Calculated properties

BLYP predicts that Cu substituting for Al in gamma-TiAl [P4/mmm] (1 in 16) (remark: doubtful: it includes the strain energy of another functional's geometry) has a substitutional energy of 0.68 eV.
r2SCAN predicts that Ta10BiSb [No. 12] (remark: doubtful: a label or description may not fit the structure that was computed) has an energy of mixing ΔE_mix (reference states: Ta5Bi and Ta5Sb, both in space group Cmmm) of 2.101 meV per atom.
PBEsol gives a (100)-oriented surface of Pt3Cu4 [No. 12] (5.2 Å thick film) a work function φ of 4.89 eV.
PBEsol predicts that a (311)-oriented surface of L12 Fe3Ga [No. 221] (6.5 Å thick film) has a net magnetization of 1.77 Bohr magnetons per atom.
PBEsol predicts that a (11-20)-oriented surface of Y2NiAs2 [No. 194] (8.1 Å thick film) has a CBM depth below vacuum of 3.70 eV.
BEEF-vdW gives Ag substituting for Cu (site 1 of 2) in Cu3PSe4 [Pmn21] (1 in 12) (remark: doubtful) a theoretical largest energy gap near the Fermi level of 0.266 eV. Experiment gives undoped Cu3PSe4 (Pmn21) a band gap of 1.35 eV (optical band gap).
r2SCAN gives Co-site Pd in TaCoAl5 [No. 123] (1/4 substitution) a unit cell dimension a of 4.080 angstrom, a c of 6.497 angstrom, an average distance from the dopant site to its 8 nearest neighbors of 2.501 angstrom and a volumetric strain based on volume per atom of 2.026 %.
r2SCAN predicts that a (10-11)-oriented surface of MgNi2In4 [No. 166] (11.1 Å thick film) has a work function φ of 3.95 eV.
HSE06 gives S substituting for Cl in Cs2SeF2Cl4 [I4/mmm] (1 in 16) a theoretical largest energy gap near the Fermi level of 2.059 eV, a theoretical E_gap (HOMO-LUMO) of 1.389 eV, a total spin magnetic moment of the cell of 1 Bohr magnetons and a largest local spin magnetic moment μ_spin of 0.578 Bohr magnetons.
r2SCAN gives Ga substituting for Au (site 1 of 3) in Ca3Au4 [R-3] (1 in 16) a unit cell dimension a of 13.85 angstrom, a c of 5.880 angstrom, an average distance from the dopant site to its 8 nearest neighbors of 2.965 angstrom and a volumetric strain based on volume per atom of 0.243 %.
HISS predicts that a neutral vacant Zr site in Hf2Zr2Co2In5 [No. 10] (33-atom simulation cell) has an average DOS within approximately ±0.4 eV of the Fermi level of 0.389 states/eV per atom.
MACE-MPA-0 (machine-learned potential) predicts that neutral interstitial In in Cr4InGeC2 [No. 187] (32 atoms per supercell, pure elements as reference) has a ΔE_f of 5.63 eV.